First-principles data

| formula | space group | system | measured | functional | remark | result |
|---|---|---|---|---|---|---|
| MgPb<sub>2</sub>SnSe<sub>4</sub> | P-1 | neutral Pb vacancy (VPb), supercell size: 32 atoms | - | hybrid DFT (HSE06) | - | calculated largest spacing between adjacent energy levels near the Fermi level 0.535 eV; calculated HOMO-LUMO energy gap ΔE<sub>HL</sub> 0.535 eV |
| mercuric oxide | P3<sub>2</sub>21 | substitutional Tl impurity at the Hg site (TlHg), site fraction 1/12 | undoped HgO (Pnma): band gap = 1.9 eV (powder) | BEEF-vdW | - | calculated largest spacing between adjacent energy levels near the Fermi level 0.704 eV; calculated HOMO-LUMO energy gap ΔE<sub>HL</sub> 0.000 eV |
| MgCdZn4S6 | R3m | - | - | DD-RSH-CAM | - | calculated largest spacing between adjacent energy levels near the Fermi level 3.440 eV; calculated HOMO-LUMO energy gap ΔE<sub>HL</sub> 3.440 eV |
| nickel oxide | R-3m | - | band gap = 4.0 eV (powder, O K-edge x-ray emission and absorption) | DFT (r2SCAN) | - | calculated largest spacing between adjacent energy levels near the Fermi level 2.372 eV; calculated HOMO-LUMO energy gap ΔE<sub>HL</sub> 2.372 eV |
| IrAlF<sub>6</sub> | R-3 | substitutional Ru impurity at the Ir site (RuIr), site fraction 1/4 | - | hybrid DFT (HSE06) | doubtful | calculated largest spacing between adjacent energy levels near the Fermi level 2.835 eV |
| Ag<sub>2</sub>CdSnS<sub>3</sub>Se | Cm | - | - | BEEF-vdW | doubtful | calculated largest spacing between adjacent energy levels near the Fermi level 0.261 eV |
| Cs4In2S5 | P-1 | Rb substituting for Cs (3-fold site), 1 in 16 | - | DFT (PBEsol) | - | calculated largest spacing between adjacent energy levels near the Fermi level 2.213 eV; calculated HOMO-LUMO energy gap ΔE<sub>HL</sub> 2.213 eV |
| LaAuSTe | Pbcm | substitutional I impurity at the S site (IS), site fraction 1/8 | - | hybrid DFT (HSE06) | - | calculated largest spacing between adjacent energy levels near the Fermi level 1.269 eV; calculated HOMO-LUMO energy gap ΔE<sub>HL</sub> 0.000 eV |
| SrCaCu<sub>2</sub>F<sub>8</sub> | I-4 | - | - | DD-r2SCANH | doubtful | calculated largest spacing between adjacent energy levels near the Fermi level 9.060 eV |
| silver arsenate | P-1 | - | Ag3AsO4 (P-43n): band gap = 1.6 eV (powder) | hybrid DFT (HSE06) | doubtful | calculated largest spacing between adjacent energy levels near the Fermi level 1.281 eV; calculated HOMO-LUMO energy gap ΔE<sub>HL</sub> 1.281 eV |
| SnGe<sub>11</sub>Si<sub>2</sub> | Cm | neutral Si interstitial (Si<sub>i</sub>), supercell size: 42 atoms | - | hybrid DFT (HSE06) | - | calculated largest spacing between adjacent energy levels near the Fermi level 0.343 eV; calculated HOMO-LUMO energy gap ΔE<sub>HL</sub> 0.000 eV |
| SnHfGe<sub>2</sub>O<sub>7</sub> | C2 | - | - | GW (G0W0@HSE06) | - | calculated largest spacing between adjacent energy levels near the Fermi level 4.952 eV; calculated HOMO-LUMO energy gap ΔE<sub>HL</sub> 4.952 eV |